Simulation summary

| formula | space group | system | observed | functional | remark | heat of formation [eV/atom] |
|---|---|---|---|---|---|---|
| AgRu2Rh | P3m1, no. 156 | - | - | PW91 | - | 0.2 |
| CaB6 (calcium hexaboride) | Pm-3m, no. 221 | - | formation enthalpy = -28.6 kcal/mol (298 K) | PET-MAD-S 1.6 (machine-learned potential) | - | -0.5 |
| ordered Ta1.5Nb0.5O5 | Pm, no. 6 | - | - | DFT (PBEsol) | doubtful: it includes the strain energy of another functional's geometry | -2.9 |
| ThTi2O6 (thorium titanate) | C2/c, no. 15 | - | ThTi2O6 (C2/m): formation enthalpy = -3097 kJ/mol (298 K, oxide melt drop solution calorimetry) | BLYP | doubtful: it includes the strain energy of another functional's geometry | -3.5 |
| Ir6HfBaSi4 | P6/mmm, no. 191 | - | - | SCAN | doubtful: it includes the strain energy of another functional's geometry | -0.7 |
| Sr2SnGeF8 | P4mm | - | - | DFT-LDA | doubtful: it includes the strain energy of another functional's geometry | -3.3 |
| Mg3Pd3As4 | P-43m | - | - | DFT (PBE) | doubtful: it includes the strain energy of another functional's geometry | -0.2 |
| GeSiO4 | Cm | Cm order with 50% unlike pairs | - | MACE-MPA-0 (machine-learned potential) | - | -2.4 |